First-principles data

[r²SCAN] hexagonal Nb5GaSn3 intermetallic (P63/mcm, no. 193): atomic volume = 18.6 Å³ per atom
[VASP (PBE, initial state)] F–Si–Si(NH)–OCH3 dimer with NH inserted into the dimer bond: N 1s chemical shift = -0.14 eV, Si 2p core-level shift of the right atom = 0.47 eV
[r²SCAN] cubic potassium nickel fluoride K2NiF6 (Fm-3m, no. 225): mass density = 3.21 g/cm³, crystal binding energy relative to isolated atoms = 3.79 eV per atom
[GGA-PBE] tetragonal rhodium aluminum hydride Rh2AlH2 (I4/mmm, no. 139): net spin moment = 0.00 μB per atom
[r2SCAN+U] tetragonal copper molybdenum oxide CuMoO4 (I-4, no. 82): atomic volume = 15.8 Å³ per atom [experiment: CuMoO4 (P-1): volume 11.13 Å³/atom (diffraction)]
[RPBE] orthorhombic thorium ruthenium boride ThRu2B2(111) surface (Fddd, no. 70): ΔE_ads of undissociated N2 at the RPBE level = -0.59 eV
[r2SCAN+rVV10] tetragonal Ta6Bi intermetallic (P4/nmm, no. 129): atomic volume = 19.7 Å³ per atom
[VASP (PBEsol with hybrid band edges)] 4H-SiC, doped with 10^18.45 cm⁻³ Ga, grown at 1400 °C with anion share 1 (remark: in holes, at the solubility limit): log10 of the doping limit in cm⁻³ = 14.92
[r²SCAN] orthorhombic actinium aluminum germanide AcAlGe (Imma, no. 74): atomic volume = 26.5 Å³ per atom
[r2SCAN+rVV10] monoclinic NiFe2As2Te4 (P21/c, no. 14): mass density = 7.91 g/cm³, formation energy ΔEcp relative to the most competing phases = 55 meV atom⁻¹, crystal binding energy relative to isolated atoms = 3.56 eV per atom
[r²SCAN] orthorhombic gadolinium iridium antimonide GdIrSb (Pnma, no. 62): calculated energy band gap = 0.00 eV
[r²SCAN] Pt, spin-restricted: E_f = 0.00 eV per atom
[band alignment (HSE06, as a correction to r2SCAN+rVV10)] Rb2SiCl6 (Fm-3m), (111) surface, against: GaAs: E_CBM − E_CBM(GaAs) at the HSE06 level = 1.00 eV, HSE06 valence band offset (hole barrier) from GaAs = 1.98 eV, HSE06 min(CBO, VBO) vs. GaAs = 1.00 eV
[our DFT code (PBEsol)] Ge: germanium with 1 As added and 2 Ge removed, in charge state +1, structure 83e9fd: energy relative to the initial configuration = -0.03 eV
[HSE] B1 RbH: calculated direct band gap = 3.90 eV [experiment: optical gap 4.91 eV (at an unstated temperature, by optical transmission)]
[our DFT code (PBEsol)] HfO2: polar orthorhombic HfO2 with 1 La, 1 O and 1 Ta added, and 2 Hf removed, in charge state −2, structure fc5a81: energy relative to the initial configuration = 0.48 eV
[r²SCAN] Li2MgGeO4 (Pc): atomic volume = 10.8 Å³ per atom
[r²SCAN] orthorhombic SrZn2Si2O7 (Cmcm, no. 63): E_f = -2.68 eV per atom
[VASP (HSE06 on PBE+U geometries)] C center in Al10Ga26N36: defect level above the VBM = 1.162 eV, deep-level transient spectroscopy (DLTS) peak temperature = 535 K, PL energy = 2.24 eV, rate coefficient for radiative electron capture = 0.386 10⁻¹³ cm³/s
[the study of a defect (r2SCAN, against HSE06's band edges)] SrAs4 (P41212), interstitial H: energy of formation of the defect with the Fermi energy at the gap centre, in the growth limit that favours it = 1.27 eV
[r²SCAN] tetragonal IrGaSn intermetallic (P4/nmm, no. 129): E_f = -0.29 eV per atom
[B3LYP-D3(BJ) saddle energies with OrbMol vibrations in Eyring rates] HF with added CF₃CO₂H (3000 Pa, 185 °C) (remark: the pressure is the additive's, beside 1,000 Pa of HF): branching fraction of the additive-assisted channel in nitride etching = 0.99, log10 of the nitride etch rate in nm/min = -1.17, log10 of the nitride selectivity = 6.06
[r²SCAN] orthorhombic AgHg intermetallic (Pmma, no. 51), (011) surface plane: surface energy σ = 0.50 J m⁻²
[VASP (RPBE)] Pt-covered Pd(111) at a strain of +1%: d-band centre position Ed = -1.83 eV, energy of the most favorable exchange with the second layer = -0.03 eV, overpotential for O₂ reduction = 0.635 V